With DFT (LDA), we obtain for a nanosheet of PbSSeSn (biaxial strain ε_∥ = +1.5%) an orientationally averaged effective hole mass (harmonic average) of 0.185 m₀, a strain energy per atom of 4.784 meV atom⁻¹ and an average in-plane stress σ_2D (+ tensile, − compressive) of 1.243 N/m.
Calculations on CTaTi in Imma (+1.5% (001) biaxial strain) with DFT-PBEsol (remark: doubtful: the average over energy may be far from the value at the Fermi level itself, and can even change the other way) yield a DOS within ~0.4 eV of E_F of 0.614 states/eV per atom.
With DFT (r2SCAN), we obtain for GeIr2Pt2Si3 in Pm (+3% strain applied along the [100] axis) a DOS within ~0.2 eV of E_F of 0.173 states/eV per atom, a strain energy per atom of 13.04 meV atom⁻¹ and a σ (uniaxial, tension positive) of 8.748 GPa.
Calculations on N5Nb2Ti2Zr in R3m with DFT-PBE yield a unit-cell parameter a of 3.096 Å, a c-axis length of 38.20 Å, a density of 6.956 g/cc, a mean NN distance of 2.181 Å, a shortest Ti–neighbor distance in the first coordination shell of 2.140 Å and a longest Ti–neighbour distance in the first coordination sphere of 2.162 Å.
Calculations on GeSiTi in P2 (under 12 GPa pressure) with DFT-PBE yield a cell volume per atom of 14.0 Å3/atom.
With DFT-PBE, we obtain for Hf2N4TiV in P2/m (-1.6% (001) biaxial strain) a net magnetization of 0.00 μB per atom.
In the lab, unstrained CrN (orthorhombic antiferromagnetic, Pnma) shows an ordered moment of 2.36 μB (for Cr, neutron diffraction). With DFT-PBE, we obtain for CrN in I4/mmm (+1% (001) biaxial strain) a largest single-site spin moment (m_max) of 2.127 Bohr magnetons.
Calculations on LaO3Y in P3m1 (uniaxial strain ∥ [0001]: +1.5%, transverse dimensions constant) with hybrid DFT (HSE06) yield a calculated VBM–CBM gap of 5.54 eV.
Calculations on B2Nb2O7S in Cm with DFT-PBEsol yield an effective mass of electrons of 1.81 m₀.
Calculations on Bi in P4/nmm (at 1 GPa) with optB88-vdW yield a DOS within ~0.2 eV of E_F of 0.589 states/eV per atom.
With DFT (LDA), we obtain for Tl2CsScF6 in I4/m (remark: doubtful: it includes the strain energy of another functional's geometry) an enthalpy of formation of -2.94 eV atom⁻¹.
Calculations on W4Mo in R-3m (-1% biaxial strain in the (0001) plane) with rSCAN yield a DOS within ~0.2 eV of E_F of 0.419 states/eV per atom.